DFT results

[r2SCAN+rVV10] orthorhombic barium silver tin sulfide BaAg2SnS4 (space group I222, no. 23): volume = 24.7 Å³ per atom [experimental value: volume 24.78 Å³/atom (diffraction)]